Heusler MnPd2Sb (Fm-3m), +1.6% uniaxial strain along [001]
functional: DFT (LDA)
calculated E<sub>g</sub>: 0.0 eV

IrS<sub>6</sub>Sr<sub>2</sub>Ti (I4/m), 1.5 GPa
functional: DFT-PBE
V/N: 21 Å³ per atom

CoNi4Si10 (I4/mmm), +1% biaxial strain in the (001) plane
functional: PET-OMat-S (machine-learned potential)
V/N: 13 Å³ per atom

GeN<sub>4</sub>SiZn<sub>2</sub> (P2<sub>1</sub>)
functional: DFT-PBE
calculated E<sub>g</sub>: 2.7 eV

Al<sub>5</sub>InSb<sub>6</sub> (C222), +1.2% strain applied along the [100] axis
functional: DFT-PBEsol
a: 6.299 Å
lattice constant b: 18.59 Å
c: 6.201 Å
D<sub>calc</sub>: 4.484 g/cm^3
average nearest-neighbor distance ⟨d<sub>NN</sub>⟩: 2.686 Å
minimum first-shell coordination distance d<sub>min</sub> of Al: 2.671 Å

AsIn<sub>5</sub>P<sub>4</sub> (I-4m2), (001) biaxial strain, ε<sub>∥</sub> = +1.5%, ε<sub>⊥</sub> = 0
functional: DFT-PBE
average nearest-neighbor distance ⟨d<sub>NN</sub>⟩: 2.620 Å
minimum first-shell coordination distance d<sub>min</sub> of In: 2.613 Å
distance from In to its farthest first-shell neighbor: 2.676 Å

O<sub>6</sub>Pb<sub>2</sub>SnTi (P4/mmm)
functional: hybrid DFT (HSE06)
calculated E<sub>g</sub>: 3.0 eV

PbZrSe3 (R3m)
functional: DFT (LDA)
average DOS within approximately ±0.2 eV of the Fermi level: 0.203 states/eV per atom

AsIn<sub>2</sub>Sb (P-4m2)
functional: DFT-PBE
V/N: 33 Å³ per atom

CsCl-type ClTl
functional: DFT-PBE
V/N: 30 Å³ per atom
experimental value: volume = 29.68 Å³/atom (diffraction)

Ge<sub>7</sub>Si (I-42m)
functional: DFT-PBE
heat of formation: 0.0 eV per atom

L10 FePt (P4/mmm), biaxial ε<sub>∥</sub> = +1%, (001) plane
functional: DFT (LDA)
out-of-plane strain ε<sub>⊥</sub> for the (001) orientation: -0.998 %